Simulation summary

With r²SCANh, we obtain for Ga5As2Sb3 (I-4m2) (+2.4% uniaxial strain along [110]) a theoretical direct band gap of 0.666 eV.
With DFT-r2SCAN, we obtain for MgSnCSe (Amm2) an enthalpy of formation of 0.01 eV/atom.
Calculations on AuBSe2 (I-42d) with DFT-PBEsol (remark: without LO-TO splitting) yield an ω_max(Γ) of 559 cm-1.
With DFT-HSE06, we obtain for Ag2ZnSiS4 (#7) a theoretical Eg of 3.00 eV. In the lab, it shows an optical gap of 3.28 eV (at an unstated temperature, by diffuse reflectance spectroscopy).